Simulation summary

MS2 predicts that Ti5Si3 in P63/mcm has an atomic volume of 15.3 Å³ per atom. When it is measured, the volume is 15.57 Å³/atom (diffraction).